DFT results

Formula	Space group	System	observed	Method	Remark	Result
Cd6Hg2SeSTe6	R3m, no. 160	-	-	PET-MAD-S 1.6 (machine-learned potential)	-	shear modulus (VRH average) 13.19 GPa; Hill-averaged Young's modulus 35.68 GPa; elastic stiffness coefficient c11 63.86 GPa; elastic stiffness coefficient c12 31.99 GPa; elastic stiffness coefficient c13 27.32 GPa; elastic stiffness coefficient c33 62.90 GPa
fluorite CdF2	Fm-3m, no. 225	-	electronic permittivity 2.4, refractive index 1.576 (fluorite, single crystal, at 589 nm)	GGA-PBEsol	-	average high-frequency dielectric constant 2.868; direction-averaged n(0) 1.694; extraordinary minus ordinary refractive index 0.000
InGaBAl3N6	Cm, no. 8	-	-	GGA-PBE	-	mean nearest-neighbour (NN) distance of gallium for a coordination number of 4 1.942 angstrom
ZnSiN2	R3m, no. 160	-	-	PBE+D3(BJ)	-	elastic stiffness coefficient c44 75.11 GPa
Ti2HfCN2	Immm	-	-	GGA-PBEsol	-	lowest zone-centre optic mode frequency (negative when imaginary) 194.5 1/cm
Ba2HfZrO6	P4/mmm, no. 123	Cl dopant on an O site (next to 2 Hf), on 1 of 18 sublattice sites	-	GGA-PBEsol	-	calculated largest E_g near the Fermi energy 3.079 eV; calculated HOMO-LUMO gap 0.000 eV
Ni	-	(111) film, roughly 12 Å in thickness, outermost Ni sites occupied by Cu	-	GGA-PBEsol	-	DOS near E_F (about ±0.2 eV) 1.317 states/eV per atom; degree of spin polarisation around E_F -69.44 %; largest atomic spin magnetic moment 0.671 μ_B
SnGe3Si2N8	Pm, no. 6	-	-	HSEsol	-	calculated largest E_g near the Fermi energy 3.473 eV; calculated HOMO-LUMO gap 3.473 eV
periclase (MgO)	-	-	band gap 7.5 eV (rocksalt, direct)	PBE0@PBE	-	calculated energy gap 7.24 eV
Ta2Se	P4/nmm, no. 129	-	-	PBE+D3(BJ)	-	DOS near E_F (about ±0.4 eV) 0.529 states/eV per atom
Zr2InC MAX phase	P63/mmc	neutral B interstitial, 32-atom cell, from the pure elements	-	GGA-PBEsol	-	E_f 1.48 eV
Ca2Au2Pb	P4/mbm	-	-	PBEsol+D3(BJ)	doubtful	DOS near E_F (about ±0.2 eV) 0.389 states/eV per atom
PbRuO3	I4/mcm	-	-	GGA-PBE	-	net magnetic moment μ 0.27 μ_B/atom
Ga5AlN4P2	P3m1	neutral Al-on-Ga antisite (site 4 of 5), 36-atom cell	-	PW91	-	DOS near E_F (about ±0.4 eV) 0.065 states/eV per atom
Ta2O5(0 1 0)	Cmmm, no. 65	film thickness 6.5 Å	Ta2O5 (phase not stated): electron affinity 3.3 eV	GGA-PBEsol	-	conduction band minimum below the vacuum level 3.77 eV
CdZnSeTe	R3m	Al substituting for Zn, 14.3% Al	-	PBE+rVV10L	-	calculated largest E_g near the Fermi energy 0.280 eV; calculated HOMO-LUMO gap 0.000 eV
ZrNb	P21/m	(001) surface, 11.3 Å film	-	GGA-PBE	-	DOS near E_F (about ±0.2 eV) 1.326 states/eV per atom
CuAl3	P4/mmm, no. 123	In dopant on an Al site (next to 12 Al), on 1 of 24 sublattice sites	-	GGA-PBEsol	-	ΔE_sub 0.65 eV
6H-ZnS(10-10)	P63mc, no. 186	film thickness 4.4 Å	ZnS (phase not stated): ionisation energy 7.5 eV	GGA-PBE	-	ionization potential 4.96 eV
In2PAs(11-20)	P3m1, no. 156	film thickness 8.4 Å	-	r2SCAN+D3(BJ)	-	conduction band minimum below the vacuum level 3.81 eV
In4Al4S3Se5	Pm	-	-	DFT-LDA	-	average electron effective mass 0.45 mₑ
GeCrTe3	-	Al dopant on a Cr site in a sheet, on 1 of 6 sublattice sites	-	GGA-PBE	-	calculated largest E_g near the Fermi energy 0.540 eV; calculated HOMO-LUMO gap 0.540 eV
SnMgO2(1 0 0)	P4/nmm, no. 129	film thickness 9.3 Å	-	GGA-PBE	-	surface energy γ 0.62 J m-2
YCuAs2	P4/nmm	(100) surface, 7.7 Å film	-	GGA-PBEsol	-	surface energy γ 1.26 J m-2
HfTiO4	P21/m, no. 11	Pd dopant on a Ti site, on 1 of 4 sublattice sites	-	GGA-PBEsol	-	a-axis lattice constant 6.061 angstrom; lattice parameter b 3.904 angstrom; c 9.398 angstrom; mean distance between the dopant and its 5 nearest neighbours 1.949 angstrom; ΔV/V (per-atom volumes) 0.942 %
IrCu5Al4(0 1 0)	C2/m, no. 12	film thickness 6.0 Å	-	r²SCAN	-	DOS near E_F (about ±0.2 eV) 0.399 states/eV per atom
Pt2CuAl6	P-3m1, no. 164	-	-	PET-MAD-S 1.6 (machine-learned potential)	-	shear modulus (VRH average) 43.12 GPa; Hill-averaged Young's modulus 114.9 GPa; elastic stiffness coefficient c11 169.1 GPa; elastic stiffness coefficient c12 86.89 GPa; elastic stiffness coefficient c13 82.02 GPa; elastic stiffness coefficient c33 187.7 GPa
LaLuO3(11-20)	P3m1, no. 156	film thickness 3.7 Å	-	GGA-PBEsol	-	ionization potential 4.54 eV
GaAlS3	P-1, no. 2	neutral Al antisite on the S site (next to 1 Al and 3 Ga), calculated in a cell of 30 atoms	-	GGA-PBEsol	-	mean outward relaxation of the nearest neighbours around the defect 0.137 angstrom; maximum atomic displacement in the host lattice 0.628 angstrom
Al4SbAs3	P-43m, no. 215	-	-	PET-MAD-S 1.6 (machine-learned potential)	-	formation enthalpy -0.49 eV atom⁻¹
Mo2SSe3	P3m1	neutral S-on-Mo antisite (next to 3 S and 3 Se), 24-atom cell	-	DFT-LDA	doubtful: the moment doesn't fit the electron count, so bands are partly filled on this k-mesh	net magnetic moment of the simulation cell (spin only) 0.653 μ_B; largest atomic spin magnetic moment 0.112 μ_B
Sb2Se2Te	-	sheet	-	HSE	-	conduction band minimum below the vacuum level 4.72 eV